Simulation summary

* MgHg7Te8 (I-42m): GGA-PBEsol volume 34.5 Å³ per atom
* TaAlSi (P2_1/m): GGA-PBEsol volume 15.3 Å³ per atom
* In2GaSb3 (C2/c): GGA-PBEsol volume 26.0 Å³ per atom
* Mg3LiAg2 (P4/mmm): GGA-PBEsol volume 18.2 Å³ per atom
* Cd2InBiO6 (R3): SevenNet-0 (machine-learned potential) volume 14.0 Å³ per atom
* AgBC4As4 (P-43m): SevenNet-0 (machine-learned potential) volume 37.3 Å³ per atom
* Ag2BiAsSe4 (Imma), at 2 GPa: SevenNet-l3i5 (machine-learned potential) volume 23.0 Å³ per atom
* Nb6MoPd (Cmmm), under an applied pressure of 3 GPa: r²SCAN volume 17.0 Å³ per atom
* Ru2Ni3Al3Si2 (Amm2), +2% biaxial strain in the (001) plane: PET-MAD-S 1.6 (machine-learned potential) volume 12.3 Å³ per atom
* Ta6CrMo5 (Immm), -1.5% isotropic strain within the (010) plane: HSE volume 16.0 Å³ per atom
* Hf6RuRh (I4/mmm): r2SCAN+SOC volume 19.5 Å³ per atom
* NbCo6Ti5 (Cmmm), at 8 GPa: r²SCAN volume 13.0 Å³ per atom
* Ti6Ga2C (P4/mmm): r²SCAN volume 15.1 Å³ per atom
* Li2SrGeSe4 (I-42m), at 0.5 GPa: HSE volume 23.8 Å³ per atom
* MgScTi4Ni6 (I4/mmm): GGA-PBEsol volume 13.7 Å³ per atom
* C5H5BrClN (Pca21), at 0.5 GPa: rVV10 volume 11.9 Å³ per atom [lab value: C5H5BrClN (Pca21) at ambient pressure: volume = 12.89 Å³/atom (297 K, diffraction)]
* InGa2N2Sb (P3m1): rev-vdW-DF2 volume 18.6 Å³ per atom
* HgMgSeTe (Pmn2_1): SevenNet-l3i5 (machine-learned potential) volume 32.0 Å³ per atom
* TaRuPt4 (F-43m): r²SCAN volume 16.1 Å³ per atom
* Cd3SSe2 (P3m1), +2.4% uniaxial strain along [0001]: GGA-PBEsol volume 27.1 Å³ per atom
* C10H12N2O8S2 (P-1): r2SCAN+D3(BJ) volume 10.1 Å³ per atom [lab value: volume = 10.53 Å³/atom (diffraction)]
* KFeAlH6 (P312): HSE volume 10.5 Å³ per atom
* Ga4GeSe3 (P2/c): r²SCAN volume 20.1 Å³ per atom
* Rh2CoGe (I4/mmm): GGA-PBEsol volume 12.8 Å³ per atom
* TaNbS4 (P-3m1), -1% isotropic strain within the (0001) plane: rVV10 volume 19.5 Å³ per atom
* LaGa2Sb (P4/mmm): SevenNet-l3i5 (machine-learned potential) volume 24.7 Å³ per atom
* cubic NaTaO3 (Pm-3m): BLYP volume 12.8 Å³ per atom [lab value: volume = 12.15 Å³/atom (diffraction)]
* In2CS (I-42d): GGA-PBEsol volume 20.4 Å³ per atom
* Hf3TiC2S2 (P3m1): r²SCAN volume 14.2 Å³ per atom
* MgGeZnSe3 (P3m1): r²SCAN volume 20.6 Å³ per atom
* Zr3VIn2C2 (P3m1): r²SCAN volume 17.1 Å³ per atom
* Ag3CuIn4Te8 (P-4): PET-OMat-S+D3(BJ) (machine-learned potential) volume 32.5 Å³ per atom